NbMo3SSe7 (Pm, No. 6) was studied in r2SCAN+D3(BJ), where its volume equals 20.4 Å^3/atom.

Within r2SCAN meta-GGA, calcium indium antimonide (CaIn2Sb) (P4/mmm, No. 123) (at 4.5 gigapascals) is found to have a volume of 24.6 Å^3/atom.

iridium germanide (IrGe) (Pnma, No. 62) was studied in WC, where its volume equals 15.5 Å^3/atom. Experiment gives it a volume of 15.37 Å³/atom (diffraction).

Within PET-OMat-S+D3(BJ) (machine-learned potential), Ga6AlAs6Sb (R3m, No. 160) is found to have a volume of 23.7 Å^3/atom.

ordered Ta1.5Nb0.5WAg (Pmm2, No. 25) was studied in HSE06 hybrid DFT, where its volume equals 17.3 Å^3/atom.

Within MS1, MgHg5SeTe5 (P3m1) (-2.25% uniaxial strain along [1-100]) is found to have a volume of 33.1 Å^3/atom.

Within r2SCAN+D3(BJ), C18H14N2S4 (P21/c) is found to have a volume of 11.0 Å^3/atom. Measurements on it find a volume of 11.28 Å³/atom (295 K, diffraction).

L12 TiCo3 (Pm-3m) (-1.5% uniaxial strain along [111]) was studied in EAM (force field), where its volume equals 12.5 Å^3/atom. Measurements on unstrained TiCo3 (Pm-3m) find a volume of 11.38 Å³/atom (diffraction).

vacancy-ordered double perovskite Rb2SnCl6 was studied in r2SCAN meta-GGA, where its volume equals 29.1 Å^3/atom. Measurements on it find a volume of 28.94 Å³/atom (diffraction).

Within PET-MAD-S 1.6+D3(BJ) (machine-learned potential), C14H14N4O4 (P-1) is found to have a volume of 9.2 Å^3/atom. When it is measured, the volume is 9.93 Å³/atom (298 K, diffraction).

Y3Ni2Ag3 (P-62m) (-1% biaxial strain in the (0001) plane) was studied in PET-OMAD-S (machine-learned potential), where its volume equals 19.5 Å^3/atom.

Within PET-OMat-S (machine-learned potential), α-Ta2C (P-3m1) is found to have a volume of 13.9 Å^3/atom. When it is measured, the volume is 13.77 Å³/atom (293 K, diffraction).

the Ba-Zn-Al compound Ba4Zn2Al (R-3m, No. 166) was studied in r2SCAN meta-GGA, where its volume equals 39.4 Å^3/atom.

Within SevenNet-l3i5 (machine-learned potential), Nb2Ti3V4 (P-3m1) (remark: doubtful: it relaxed to a cell whose proportions differ from the given one's by over 8%) is found to have a volume of 15.6 Å^3/atom.

rhombohedral P was studied in r2SCAN+D3(BJ), where its volume equals 15.4 Å^3/atom. Experimentally, P (Cmce) has a volume of 19.03 Å³/atom (293 K, diffraction).

magnesium vanadium fluoride (MgVF6) (C2/m, No. 12) (biaxially strained by -2% in the (100) plane) was studied in r2SCAN meta-GGA, where its volume equals 12.7 Å^3/atom.

NbCu7 (Fm-3m) was studied in DFT (PBEsol), where its volume equals 12.4 Å^3/atom.

Mg2Mn2S3Te (Cm) (spins parallel) was studied in DFT-LDA, where its volume equals 23.6 Å^3/atom.

rubidium chromium iodide (RbCrI3) (C2/m, No. 12) was studied in r2SCAN meta-GGA, where its volume equals 39.6 Å^3/atom. When RbCrI3 (C2) is measured, the volume is 37.65 Å³/atom (diffraction).

SnGe4SiN8 (I-4) was studied in PET-OMat-S (machine-learned potential), where its volume equals 12.0 Å^3/atom.

Within SevenNet-0 (machine-learned potential), Ba2ZrS2Te2 (I4/mmm, No. 139) (-3% strain applied along the [001] axis) is found to have a volume of 31.7 Å^3/atom.

tongbaite (Cr3C2) (at 1.5 gigapascals) was studied in MACE-MPA-0 (machine-learned potential), where its volume equals 8.5 Å^3/atom. When Cr3C2 (Pnma) at ambient pressure is measured, the volume is 9.02 Å³/atom (diffraction).

lead tin zinc selenide (PbSnZnSe3) (I4mm, No. 107) (at 2 gigapascals) was studied in r2SCAN meta-GGA, where its volume equals 25.1 Å^3/atom.

Within DFT (PBEsol), strontium ruthenium oxide (Sr3Ru2O7) (I4/mmm, No. 139) is found to have a volume of 12.8 Å^3/atom. Experimentally, it has a volume of 12.96 Å³/atom (diffraction).

yttrium scandium bismuth oxide (Y3ScBi4O12) (Pm, No. 6) was studied in DFT (PBEsol), where its volume equals 14.8 Å^3/atom.

the Mg-La-Pt-Pd compound Mg3La3Pt2Pd (P-62m, No. 189) (biaxially strained by +1% in the (0001) plane) was studied in PET-OMat-S (machine-learned potential), where its volume equals 24.1 Å^3/atom.

ordered Sn0.625Si0.375 (P-4m2, No. 115) was studied in DFT (PBEsol), where its volume equals 28.6 Å^3/atom.

the Fe-Sn compound Fe3Sn2 (R-3m, No. 166) (at 4.5 gigapascals) was studied in SevenNet-l3i5 (machine-learned potential), where its volume equals 15.6 Å^3/atom.

tantalum ruthenium silicide (TaRuSi) (Pnma, No. 62) was studied in DFT (PBEsol), where its volume equals 14.5 Å^3/atom.

scandium gold tin sulfide (ScAuSnS4) (Imma, No. 74) was studied in HISS, where its volume equals 21.7 Å^3/atom.

Within PET-OMat-S+D3(BJ) (machine-learned potential), C2H8N4O3 (P21/c, No. 14) (at 2 gigapascals) is found to have a volume of 7.8 Å^3/atom. When C2H8N4O3 (P21/c) at ambient pressure is measured, the volume is 8.65 Å³/atom (293 K, diffraction).

Within MACE-MPA-0+D3(BJ) (machine-learned potential), Cu2ZnSnS4 (I-42m) is found to have a volume of 19.6 Å^3/atom. Experiment gives Cu2ZnSnS4 (I-4) a volume of 20.02 Å³/atom (293 K, diffraction).